{"formula": "Y2MnNiO6", "sg": "P-6m2", "xc": "MACE-MPA-0 (machine-learned potential)", "incompressibility [GPa]": 140}
{"formula": "Ba2BiVO6", "sg": "P4/mmm", "xc": "PBE", "average volume per atom [Å³ per atom]": 15}
{"formula": "CuSr2O3", "sg": "Immm", "case": "ε_biax = -0.8% in the (001) plane", "xc": "PBE", "average volume per atom [Å³ per atom]": 15, "measured": "unstrained CuSr2O3 (Immm): volume = 14.54 Å³/atom (diffraction)"}
{"formula": "MoHfLi2O6", "sg": "C2", "case": "ε_biax = -0.8% in the (010) plane", "xc": "PET-OMAD-S (machine-learned potential)", "strain energy per atom [meV per atom]": 0.581, "average of the two in-plane principal stresses (tension taken as positive) [GPa]": -0.971}
{"formula": "TaNbRu2", "sg": "P4/mmm", "case": "+3% biaxial strain in the (100) plane", "xc": "rSCAN", "remark": "doubtful", "average vF [10⁵ m/s]": 3.939}
{"formula": "InGa5P3As3", "sg": "Pm", "case": "+2% uniaxial strain along [001]", "xc": "MACE-MPA-0+D3(BJ) (machine-learned potential)", "average volume per atom [Å³ per atom]": 23}
{"formula": "Ir3Cr", "sg": "Pm-3m", "xc": "PBE", "lowest q = 0 optical phonon frequency ν_opt (minus sign if imaginary) [cm-1]": 121.1}
{"formula": "NiCu4", "sg": "R-3m", "case": "+3.6% shear strain between [1-100] and [0001]", "xc": "PBEsol", "DOS near EF (about ±0.2 eV) [states/eV per atom]": 0.472, "strain energy per atom [meV per atom]": 2.499}
{"formula": "theta-Al2O3", "case": "+1% strain applied along the [001] axis", "xc": "PBE", "average volume per atom [Å³ per atom]": 10, "measured": "unstrained Al2O3 (C2/m): volume = 9.37 Å³/atom (diffraction)"}
{"formula": "half-Heusler ScAuSn", "sg": "F-43m", "case": "-1.5% uniaxial strain along [001]", "xc": "PBE", "lowest q = 0 optical phonon frequency ν_opt (minus sign if imaginary) [cm-1]": 145.5}
{"formula": "GeSi2", "sg": "Imm2", "case": "at 2 GPa", "xc": "PET-OMAD-S (machine-learned potential)", "average volume per atom [Å³ per atom]": 20}
{"formula": "VWTa3C5", "sg": "R3m", "xc": "PET-OMat-S (machine-learned potential)", "average volume per atom [Å³ per atom]": 11}
{"formula": "BiAu5", "sg": "R32", "xc": "PET-OMAD-S (machine-learned potential)", "lowest q = 0 optical phonon frequency ν_opt (minus sign if imaginary) [cm-1]": -34.59}
{"formula": "rock-salt GeS", "sg": "Fm-3m", "xc": "r²SCAN", "average volume per atom [Å³ per atom]": 20, "measured": "GeS (Pnma): volume = 20.48 Å³/atom (diffraction)"}
{"formula": "zinc-blende GaN", "xc": "GFN1-xTB (tight binding)", "average volume per atom [Å³ per atom]": 13, "measured": "GaN (P63mc): volume = 11.52 Å³/atom (diffraction)"}
{"formula": "Li4NiF7", "sg": "F-43m", "xc": "PBEsol", "maximum site-projected spin moment [Bohr magnetons]": 0.822}
{"formula": "TaVCo6", "sg": "P-6m2", "case": "at 4 GPa", "xc": "MS2", "theoretical E_gap [eV]": 0.0}
{"formula": "rock-salt NbC", "xc": "PET-MAD-S 1.6 (machine-learned potential)", "incompressibility [GPa]": 213, "measured": "bulk modulus = 307 GPa (initial value from lattice parameter compression, shock-based marker pressure scale, high-pressure X-ray diffraction)"}
{"formula": "Zn2SSe", "sg": "R3m", "xc": "vdW-DF-C09", "incompressibility [GPa]": 72}
{"formula": "HfN", "sg": "P63/mmc", "xc": "PBE", "remark": "doubtful", "cell parameter along the c axis [Å]": 5.677}
{"formula": "Sn2TeSe", "sg": "P4/mmm", "case": "at the lattice parameters of Pb2TeSe", "xc": "rev-vdW-DF2", "incompressibility [GPa]": 34}
{"formula": "Ba2ZrTiO6", "sg": "P4mm", "xc": "GW (G0W0 from PBE)", "remark": "doubtful: differences from other cells or methods may come from unequal k-meshes, smearings or other settings", "theoretical smallest direct gap [eV]": 3.929}
{"formula": "Ta2O5", "sg": "Cmmm", "case": "+0.8% strain applied along the [010] axis", "xc": "PBE+rVV10L", "theoretical E_gap [eV]": 2.2, "measured": "unstrained Ta2O5 (phase not stated): band gap = 4.2 eV (300 K)"}
{"formula": "GaAl3N4", "sg": "Pm-3m", "case": "at 3 GPa", "xc": "PBEsol", "lowest q = 0 optical phonon frequency ν_opt (minus sign if imaginary) [cm-1]": 230.2}